Computed values

At the DFT (PBEsol) level, Cu<sub>2</sub>Hg<sub>3</sub>Ca<sub>2</sub> (space group C2/m) shows an average volume per atom of 20.8 Å³/atom.
According to DFT (PBEsol), Al<sub>4</sub>CuRu (space group C2/m) (uniaxial [100] strain of -1.5%) has an average volume per atom of 13.8 Å³/atom.
At the HSE06+D3 level, C6H4F4Br2P2 (space group P-1) shows an average volume per atom of 16.3 Å³/atom.
At the DFT (PBEsol) level, FeMn<sub>2</sub>As (space group F-43m) shows an average volume per atom of 11.2 Å³/atom.
At the r2SCAN+D3(BJ)-ATM level, CuPtRhTi (space group Pmmm) (at 1.5 GPa) shows an average volume per atom of 13.6 Å³/atom.
According to SevenNet-l3i5 (machine-learned potential), Ga<sub>8</sub>Mn<sub>3</sub>Hf (space group P3m1) has an average volume per atom of 16.4 Å³/atom.
According to rev-vdW-DF2, Ag<sub>2</sub>MgF<sub>12</sub> (space group P-4m2) has an average volume per atom of 14.9 Å³/atom.
According to r2SCAN meta-GGA, rocksalt SnS (space group Fm-3m) (at 1.5 GPa) has an average volume per atom of 23.9 Å³/atom. In the lab, SnS (Fm-3m) at ambient pressure shows a volume of 24.39 Å³/atom (diffraction).